{"compound": "HfTi2CN2", "space_group": "P3m1, no. 156", "method": "DFT-r2SCAN", "energy of formation [eV/atom]": -1.7}
{"compound": "Ti6Co3Al7", "space_group": "Pmm2, no. 25", "system": "pressure: 15 GPa", "method": "DFT-PBEsol", "net moment [μB/atom]": 0.0}
{"compound": "ordered PtGe0.25Si0.75", "space_group": "Pm, no. 6", "system": "ε_biax = +0.5% in the (010) plane", "method": "PW91", "density of states within about 0.2 eV of the Fermi level [states/eV per atom]": 0.234}
{"compound": "Mg4MnO5", "space_group": "I4/mmm, no. 139", "system": "ε_biax = +1% in the (001) plane", "method": "MACE-MPA-0 (machine-learned potential)", "energy relative to the unstrained cell [meV/atom]": 1.525, "mean in-plane stress, positive in tension [GPa]": 2.359}
{"compound": "TiRu2Al", "space_group": "P4/mmm", "method": "DFT-PBEsol", "volume [Å³/atom]": 14}
{"compound": "MgZn2O3", "space_group": "Cmc2_1, no. 36", "method": "RPBE", "calculated band gap [eV]": 1.8, "experiment": "MgZn2O3 (alloy, P63mc): band gap 3.99 eV (film, optical transmission)"}
{"compound": "B2NAs", "space_group": "P-6m2", "method": "DFT (LDA)", "volume [Å³/atom]": 13}
{"compound": "alpha-Sc", "method": "DFT-PBE", "density of states within about 0.2 eV of the Fermi level [states/eV per atom]": 2.005, "mean Fermi velocity [10⁵ m/s]": 2.318, "Drude plasma energy (mean over directions) [eV]": 3.771, "Drude plasma energy (in the basal plane) [eV]": 3.090, "Drude plasma energy (along c) [eV]": 4.855, "resistivity times mean free path, ρλ (mean over directions) [10⁻¹⁶ Ω m²]": 9.019}